Ta$_3$WTi$_2$C$_6$ (space group P$\bar{3}$m1) by r2SCAN => volume 10.7 Å³ per atom
HgZn$_4$S$_2$Te$_3$ (space group R3m), +1% biaxial strain in the (0001) plane by r2SCAN => energy relative to the unstrained cell 1.482 meV/atom, mean in-plane stress, positive in tension 0.946 GPa
HgZnSSe (space group P6$_3$mc) by PBEsol => volume 23.9 Å³ per atom
Ba2ZnWO6 (space group R-3m) by PET-MAD-S 1.6 (machine-learned potential) => volume 13.9 Å³ per atom; vs measured: Ba2ZnWO6 (Fm-3m): volume 13.37 Å³/atom (diffraction)
Ti$_5$RuFe$_4$ (space group P4/mmm) by HSE06 (remark: doubtful: it includes the strain energy of another functional's geometry) => formation energy -0.20 eV per atom
CaCoFeGe2 (space group I-4m2) by PET-OMat-S (machine-learned potential) => volume 16.6 Å³ per atom
AcCd$_2$BiO$_6$ (space group R3), -2.4% biaxial strain in the (0001) plane by PBEsol => energy relative to the unstrained cell 11.68 meV/atom, mean in-plane stress, positive in tension -5.016 GPa
perfluoromethane (space group C2/c), at 8 GPa by HSE06+D3 => lowest optical phonon at the zone centre (negative if imaginary) 88.03 cm⁻¹
Pt$_3$Ni$_2$CuAl$_6$ (space group Cmmm) by PBEsol => formation energy -0.73 eV per atom
C$_4$H$_9$PO$_4$Se (space group Pc), at 4 GPa by PET-OMat-S+D3(BJ) (machine-learned potential) => volume 8.7 Å³ per atom
V$_2$Cr$_4$C$_3$N$_3$ (space group P3m1) by r2SCAN => density 6.476 g/cm³, mean distance to the nearest neighbour 2.016 Å, lattice constant a 2.701 Å, lattice constant c 15.75 Å, mean distance from the Cr site to its 6 nearest neighbours 2.013 Å
La$_2$Ni$_4$InSi$_3$ (space group P$\bar{4}$m2) by PBEsol => density of states within about 0.2 eV of the Fermi level 0.705 states/eV per atom
NaLaNiCuAs2 (space group P-6m2), +1.6% biaxial strain in the (0001) plane, other dimensions held by PBEsol => density of states within about 0.4 eV of the Fermi level 0.561 states/eV per atom, energy relative to the unstrained cell 6.941 meV/atom, mean in-plane stress, positive in tension 3.332 GPa
anti-rutile dititanium nitride by r²SCAN+D3(BJ) => volume 12.1 Å³ per atom; vs measured: volume 12.37 Å³/atom (diffraction)
Ag$_2$HgSnSTe$_3$ (space group Cm), +1.6% biaxial strain in the (010) plane, other dimensions held by PBEsol => computed band gap 0.00 eV
FePt3Cd2 (space group P4/mmm) by SOGGA => magnetic moment 0.59 μB per atom